Computed values

compound & symmetry & case & theory & result & experimental value \\
\hline
sodium lithium zinc sulfide NaLiZnS$_2$ & I$\bar{4}$m2 & - & HSE06 hybrid DFT & calculated smallest direct gap 3.195 eV & NaLiZnS2 (alloy, P-3m1): band gap = 3.41 eV (UV-Vis transmission) \\
Zn$_3$CdGa$_2$N$_2$O$_4$ & P1 & uniaxial [100] strain of +0.75% & HSE06 hybrid DFT & calculated smallest direct gap 2.166 eV & - \\
B2 PdAl & Pm-3m & -0.8% biaxial strain in the (001) plane & EAM (force field) & V/N 16.2 A^3/atom & - \\
4H-germanium & P6$_3$/mmc & applied [0001]–[11$\bar{2}$0] shear of +4.5% & PBEsol0 & calculated E$_{gap}$ 0.92 eV & - \\
Hf$_{15}$Ru intermetallic & Pm$\bar{3}$m & - & DFT (PBEsol) & density of electronic states g(E) within roughly 0.4 eV on either side of the Fermi level 1.355 states/eV per atom & - \\
Zr$_2$Hf$_2$S$_7$Se & Cm & 4 GPa & SG4 & calculated E$_{gap}$ 0.00 eV & - \\
TaVMoGa$_4$ intermetallic & I$\bar{4}$m2 & - & r²SCAN+SOC & calculated E$_{gap}$ 0.00 eV & - \\
face-centered cubic wolfram & - & - & EAM (force field) & V/N 17.5 A^3/atom & W (Im-3m): volume = 15.85 Å³/atom (298 K, diffraction) \\
C$_6$H$_4$Se$_4$ & P2$_1$/c & in the C$_6$H$_4$S$_4$ lattice & M08-HX & calculated E$_{gap}$ 4.07 eV & - \\
copper cadmium indium sulfide CuCd$_2$InS$_4$ & Cm & - & r2SCAN meta-GGA & mass density 4.728 g/cm³; mean nearest-neighbour distance 2.414 Å; cell length a 14.98 Å; b lattice parameter 4.039 Å; c-axis lattice parameter 6.966 Å; interaxial angle β in the conventional cell 117.7 degrees & - \\
C$_4$Br$_4$S$_3$ & P$\bar{1}$ & - & HSE06+D3(BJ) & V/N 22.5 A^3/atom & - \\
hafnium tin sulfide HfSnS$_4$ & P$\bar{3}$m1 & - & HSE06+D3(BJ) & calculated smallest direct gap 2.568 eV & - \\